Computed values

According to DFT (r2SCAN), TmScS3 (thulium scandium sulfide) (R3c) has a compression modulus of 84 GPa.
At the DFT (r2SCAN) level, CrNb8VO7 (chromium niobium vanadium oxide) (P4/mmm) shows a compression modulus of 228 GPa.
According to DFT (r2SCAN), CuTiTaO5 (copper titanium tantalum oxide) (P2_1/c) has a compression modulus of 74 GPa.
According to r2SCAN+rVV10, BiCuO2 (bismuth copper oxide) (R-3m) has a compression modulus of 113 GPa.
At the DFT (PBEsol) level, Ag1 S2 Sb1 (P4_122) shows a compression modulus of 52 GPa.
According to r2SCAN+U, TaMoO4 (tantalum molybdenum oxide) (I4_1md) has a compression modulus of 225 GPa.
At the DFT (r2SCAN) level, Al2ZrO5 (aluminum zirconium oxide) (P-1) shows a compression modulus of 172 GPa.
According to r2SCAN+U, Fe2GeO5 (I41/amd) has a compression modulus of 176 GPa.
According to DFT (PBEsol), U3Si (uranium silicide) (I4/mmm) has a compression modulus of 161 GPa. In the lab, U3Si (I4/mcm) shows a bulk modulus of 101.8 GPa.
According to DFT (r2SCAN), Ag2 Ge1 Mg1 S4 (Pc) has a compression modulus of 59 GPa.
According to DFT (r2SCAN), Sc6CdGaC2 (scandium cadmium gallium carbide) (Fm-3m) has a compression modulus of 103 GPa.
According to DFT (r2SCAN), Fe2Co intermetallic (P-3m1) has a compression modulus of 198 GPa.
At the DFT (PBEsol) level, Cr2Ru3Al (P-3m1) shows a compression modulus of 249 GPa.
According to DFT (r2SCAN), Mg5ZnTi4V2N12 (C2/m) has a compression modulus of 193 GPa.
According to DFT (r2SCAN), NaSr2Se (sodium strontium selenide) (P4/nmm) has a compression modulus of 19 GPa.
According to r2SCAN+rVV10, F1 I3 N2 O2 Y2 Zr2 (C2/m) has a compression modulus of 43 GPa.
At the DFT (r2SCAN) level, As2 O7 Sr1 Tl2 (C2) shows a compression modulus of 41 GPa.
At the r2SCAN+U+rVV10 level, As4 F25 Fe2 H3 O2 (Pm) shows a compression modulus of 22 GPa.
According to DFT (r2SCAN), C15 CaNi2 has a compression modulus of 100 GPa.
According to r2SCAN+rVV10, Tl4SnS3 (Cm) has a compression modulus of 22 GPa.
According to DFT (r2SCAN), VAs (vanadium arsenide) (Cmcm) has a compression modulus of 108 GPa.
At the r2SCAN+rVV10 level, CsBi (P212121) shows a compression modulus of 12 GPa.
At the r2SCAN+U level, La2NiMnO6 (lanthanum nickel manganese oxide) (P2_1/m) shows a compression modulus of 161 GPa.
According to DFT (r2SCAN), LiSr3OsO6 (lithium strontium osmium oxide) (C2/c) has a compression modulus of 101 GPa.